DFT results

Formula; Symmetry; System; Method; Remark; Result; experiment
tantalum niobium arsenide Ta2Nb3As5; R-3m, no. 166; -; PET-OMAD-S (machine-learned potential); without LO-TO splitting; maximum zone-center phonon frequency (no LO-TO splitting) 285 1/cm; -
cadmium indium aluminum oxide CdInAlO4; R3m, no. 160; -1% uniaxial strain along [0001]; GGA-PBEsol; -; lowest optical phonon frequency at Γ (imaginary shown as negative) 68.52 1/cm; -
magnesium cobalt fluoride MgCoF4; Cmmm, no. 65; -; GGA-PBEsol; without LO-TO splitting; maximum zone-center phonon frequency (no LO-TO splitting) 508 1/cm; -
indium chromium manganese oxide InCr2Mn3O9; P63cm, no. 185; -; PBE+U; -; ΔH_f -2.1 eV atom⁻¹; -
chromium iron aluminum antimonide CrFeAlSb; P21, no. 4; +1% uniaxial strain along [001]; PET-OMat-S (machine-learned potential); -; average volume per atom 15 A^3/atom; -
tantalum tungsten platinum silicide Ta2WPtSi4; Pm, no. 6; +1.5% uniaxial strain along [010], other dimensions held; GGA-PBE; -; "mean NN distance 2.511 Å; shortest W–X distance (X in the first shell) 2.485 Å; first-shell W bond distance (max.) 2.637 Å"; -
Co2NiCu2 intermetallic; P3m1, no. 156; +1.5% uniaxial strain along [0001], other dimensions held; EAM (force field); -; "energy relative to the unstrained structure 2.194 meV per atom; uniaxial stress σ (positive in tension) 4.041 GPa"; -
arsenopyrite (iron arsenic sulfide); -; -1.5% biaxial strain in the (100) plane; PET-OMat-S (machine-learned potential); -; average volume per atom 14 A^3/atom; unstrained FeAsS (P21/c): volume 14.62 Å³/atom (diffraction)
Sn2S2SeTe; P3m1, no. 156; P3m1 order with 20% unlike pairs; PET-OMAD-S (machine-learned potential); doubtful: it includes the strain energy of another functional's geometry; E_rel (reference: P3m1 ordering, 40% unlike pairs) -4.090 meV per atom; -
BaSrZr2O6; Cmcm; +1.6% biaxial strain in the (001) plane; rigid-ion Morse (force field); -; average volume per atom 15 A^3/atom; -
hafnium tantalum niobium carbide Hf2TaNbC4; C2/m, no. 12; -; GGA-PBEsol; -; ΔH_f -0.9 eV atom⁻¹; -
WMo3O12; Pm; +5.4% shear strain between [100] and [001]; HSEsol; -; computed band gap 2.6 eV; -
scandium aluminum nitride Sc2AlN3; I4/mmm, no. 139; +2.4% biaxial strain in the (110) plane; LDA; -; average volume per atom 10 A^3/atom; -
PbGeTi2O6; I4mm, no. 107; -3% biaxial strain in the (001) plane; GGA-PBE; doubtful; CBM effective mass 1.43 m_e; -
SnZrSe4; I-4; +3% biaxial strain in the (001) plane; GLLB-SC; -; computed band gap 2.0 eV; -
aluminum indium arsenide AlIn3As4; P-43m, no. 215; +1.5% shear strain between [110] and [001]; LDA; -; "energy relative to the unstrained structure 0.751 meV per atom; σ_shear 0.611 GPa"; -
In2ClBr; -; nanosheet; GGA-PBEsol; -; CBM effective mass 0.30 m_e; -
GeSn3O8; C2/m; on the lattice of HfSn3O8; GGA-PBEsol; -; "mean NN distance 2.014 Å; average distance from the Ge site to its 6 nearest neighbors 1.974 Å"; -
beryllium zinc sulfide BeZnS2; P3m1, no. 156; -; r²SCAN+D3(BJ); -; average volume per atom 17 A^3/atom; -
disilicon dinitride oxide (Si2N2O); Cmc21, no. 36; -4.5% biaxial strain in the (001) plane; GGA-PBEsol; without LO-TO splitting; maximum zone-center phonon frequency (no LO-TO splitting) 1073 1/cm; -
Sn2SeO3; R-3m; -; r²SCAN; -; "polycrystalline shear modulus in the Voigt-Reuss-Hill approximation 47.60 GPa; VRH Young's modulus 120.1 GPa; stiffness matrix element C11 142.0 GPa; stiffness matrix element C12 46.70 GPa; stiffness matrix element C13 52.43 GPa"; -
antiperovskite Ca3NBi; -; -; GW (G0W0@PBE); -; computed band gap 0.8 eV; -
cesium hexachlorogermanate (Cs2GeCl6); Fm-3m, no. 225; -0.75% biaxial strain in the (001) plane; GGA-PBEsol; -; average volume per atom 29 A^3/atom; unstrained Cs2GeCl6 (Fm-3m): volume 29.56 Å³/atom (diffraction)
indium gallium aluminum oxide In2GaAlO6; R3, no. 146; -; MACE-MPA-0 (machine-learned potential); -; "stiffness matrix element C44 73.60 GPa; Hill-averaged Poisson ratio 0.307; longitudinal sound velocity v_l (polycrystalline) 6.752 km s⁻¹; S-wave velocity of the polycrystalline material 3.560 km s⁻¹; Debye temperature (elastic) 530.0 K"; -
scandium indium nitride Sc3InN4; C2/m, no. 12; -1% biaxial strain in the (001) plane; LDA; -; computed band gap 0.9 eV; -
HfZrN2; Pmmn; -; GGA-PBE; -; ΔH_f -1.7 eV atom⁻¹; -
PtSTe; P-6m2, no. 187; -; r²SCAN; doubtful: it includes the strain energy of another functional's geometry; ΔH_f 0.1 eV atom⁻¹; -
SnSi5Ge6; P3m1, no. 156; -; GGA-PBEsol; -; average volume per atom 23 A^3/atom; -
Pt2Si; I4/mmm; +3.6% biaxial strain in the (110) plane, other dimensions held; LDA+SOC; -; "density of states within about 0.2 eV of the Fermi energy 0.275 states/eV per atom; average Fermi velocity 9.308 10⁵ m/s"; -
strontium zirconium tin sulfide Sr2ZrSnS6; P-3m1, no. 164; -; GGA-PBE; -; "density ρ 3.807 g/cc; mean NN distance 2.672 Å; length of lattice vector a 6.863 Å; c-axis length 6.176 Å; average distance from the Sn site to its 6 nearest neighbors 2.545 Å"; -
yttrium aluminum nitride Y3Al4N7; C2/m, no. 12; -; PET-OMat-S (machine-learned potential); -; average volume per atom 12 A^3/atom; -
gold zinc tin selenide Au2ZnSnSe4; Aem2, no. 39; -; PET-OMAD-S (machine-learned potential); -; "frequency of the highest optical mode at Γ in the computed cell 227.4 1/cm; ΔE relative to the I-4 configuration 43.85 meV per atom"; -